Crystal & Symmetry & Case & Method & Remark & Result & expt. \\
\hline
trigonal NaCu$_{4}$S$_{3}$O & P3m1 & - & MACE-MPA-0 (machine-learned potential) & doubtful: the cell and its end members may not have kept one structure & enthalpy of mixing ΔH$_{mix}$ from the P$\bar{3}$m1 end members NaCu$_{4}$S$_{4}$ and NaCu$_{4}$O$_{4}$ 27.98 meV per atom & - \\
V$_{4}$AlC$_{3}$ MAX phase & - & boron on the carbon site ($\mathrm{B_{C}}$) (site 2 of 2), 5.56% B & PBE & - & DOS within ~0.4 eV of E$_{F}$ 0.418 states/eV per atom & - \\
inverse perovskite Ba$_{3}$PbO & - & - & SevenNet-l3i5 (machine-learned potential) & - & average volume per atom 34 Å³ per atom & volume 32.54 Å³/atom (diffraction) \\
α-CsCl & Pm$\bar{3}$m & iodine on the chlorine site ($\mathrm{I_{Cl}}$), 1 in 16 & PBEsol & - & a-axis length 4.100 Å; average bond length at the dopant site (8 nearest neighbors) 3.670 Å; volumetric strain based on volume per atom 2.675 % & - \\
tetragonal zinc copper tin oxide ZnCuSn$_{6}$O$_{8}$ & I4mm & - & r²SCAN+rVV10 & doubtful: it includes the strain energy of another functional's geometry & enthalpy of mixing ΔH$_{mix}$ from the P4mm end members CuSn$_{3}$O$_{4}$ and ZnSn$_{3}$O$_{4}$ 1.082 meV per atom & - \\
orthorhombic magnesium zinc oxide MgZnO$_{2}$ & Cmmm & neutral missing oxygen atom ($\mathrm{v_{O}}$) (site 2 of 2), 32-atom cell, from the pure elements & PBEsol & - & defect formation enthalpy ΔH$_{f}$ 4.8 eV & - \\
anti-rutile Ti$_{2}$N & - & (100) surface, 7.4 Å film & PBEsol & doubtful: it includes the strain energy of another functional's geometry & surface formation energy 3.2 J/m2 & - \\
tetragonal strontium gallium bismuth oxide Sr$_{6}$GaBiO$_{2}$ & P4/mmm & - & SevenNet-l3i5 (machine-learned potential) & - & stiffness matrix element C44 16.99 GPa; highest zone-center phonon frequency of the computed cell 254.1 cm⁻¹; ν (Hill average) 0.243; longitudinal acoustic velocity (polycrystalline average) 3.244 km/s; S-wave velocity of the polycrystalline material 1.891 km/s; θ$_{D}$ from elastic constants 205.7 K & - \\
monoclinic BiSb$_{3}$Se$_{6}$ & Cm & neutral oxygen in an interstitial position ($\mathrm{O_{i}}$), 30-atom cell, from the pure elements & PBE+D3(BJ) & - & defect formation enthalpy ΔH$_{f}$ -0.4 eV & - \\
hafnium carbide HfC & - & (110) surface slab, about 10 Å thick, with Ti for the outermost Hf & PBEsol & - & DOS within ~0.2 eV of E$_{F}$ 0.312 states/eV per atom & - \\
rutile VO2 & P42/mnm & Ru substituting for V, 1 in 8 & PBE & - & DOS within ~0.4 eV of E$_{F}$ 0.476 states/eV per atom; spin polarization ratio near the Fermi energy 70.73 %; net μ$_{spin}$ per cell 4.776 μ_B; maximum atom-resolved spin moment 0.871 μ_B & - \\
HfZrSe2Te2 & Pm & sheet, 3 layers & PBEsol & doubtful & workfunction 4.9 eV & - \\
AlN & F-43m & - & SevenNet-l3i5+D3(BJ) (machine-learned potential) & - & average volume per atom 10 Å³ per atom & AlN (P63mc): volume 10.43 Å³/atom (diffraction) \\
rhombohedral scandium aluminum nitride Sc$_{3}$AlN$_{4}$ & R$\bar{3}$m & (11$\bar{2}$0) surface, 7.7 Å film & HSE06 & - & E$_{vac}$ − E$_{VBM}$ 3.9 eV & - \\
cubic CsRbKCrF$_{6}$ & F$\bar{4}$3m & - & PBEsol & - & S-wave velocity of the polycrystalline material 2.089 km/s; θ$_{D}$ from elastic constants 268.3 K & - \\
chalcopyrite AgGaSe$_{2}$ & I$\bar{4}$2d & (110) surface, 8.4 Å film & SevenNet-0 (machine-learned potential) & - & surface formation energy 0.2 J/m2 & - \\